DFT results

compound  system  theory  calculated smallest direct gap [eV]  lab value
orthorhombic MgSiN$_2$  -2% biaxial strain in the (100) plane  HSE06@PBE  6.126  MgSiN2 (Pna21): smallest direct gap = 6.35 eV (film, optical transmittance)
CuAu-ordered Ga$_2$AsP  -4.5% biaxial strain in the (001) plane  PBE+D3(BJ)  1.101  GaP0.5As0.5 (alloy, F-43m): smallest direct gap = 2.04 eV (polycrystal, 1e+17 carriers per cm³, 300 K, electroreflectance)